DFT results

PBE run on cubic Ta (Im3̄m, No. 229), (001) in-plane biaxial strain of +1%, no out-of-plane cell relaxation finished: DOS within ~0.2 eV of EF = 1.382 states/eV per atom, ⟨vF⟩ = 5.726 10⁵ m/s, Drude plasma energy ħω_p averaged over directions = 8.528 eV, in-plane Drude plasma frequency = 8.488 eV, intraband plasma frequency ωp (E ∥ c) = 8.608 eV, bulk resistivity × MFP, directional mean = 4.380 10⁻¹⁶ Ω m² [experiment: unstrained Ta (Im-3m): plasma energy = 7.2 eV (295 K, Drude fit), plasma energy = 6.2 eV]
revPBE run on HfNbN2 (P-6m2) finished: formation energy per atom = -1.41 eV/atom
PBEsol run on hexagonal Al1 C1 Nb2 (P6₃/mmc, No. 194), same cell size and shape as V₂AlC finished: mean nearest-neighbour distance = 2.208 Å, mean distance d_avg of the 3 nearest atoms from the Nb site = 2.071 Å
MEAM (force field) run on α-Ti (P6₃/mmc, No. 194), under 5 GPa pressure finished: lowest Γ-point phonon frequency excluding acoustic modes (imaginary reported as negative) = 175.6 cm^-1
AM05 run on hexagonal Ag2 Au1 Sn1 (P6̄m2, No. 187) (remark: doubtful: it includes the strain energy of another functional's geometry) finished: formation energy per atom = 0.06 eV/atom
PET-OMAD-S (machine-learned potential) run on tetragonal Si1 Ta2 (I4/mcm, No. 140) finished: single-crystal elastic constant C44 = 109.5 GPa, Poisson's ratio (Voigt–Reuss–Hill average) = 0.295, longitudinal acoustic velocity (polycrystalline average) = 4.790 km/s, speed of sound (shear waves, polycrystal) = 2.582 km/s, elastic-constant Debye temperature TD = 341.8 K
PET-OMAD-S (machine-learned potential) run on cubic Li1 Pt2 (Fd3̄m, No. 227) finished: average volume per atom = 16.5 Å³ per atom [experiment: volume = 18.29 Å³/atom (diffraction)]
vdW-DF-cx run on 3R-AgInO₂, (0001)-plane biaxial strain: +4.5% finished: average volume per atom = 16.0 Å³ per atom [experiment: unstrained AgInO2 (R-3m): volume = 14.63 Å³/atom (diffraction)]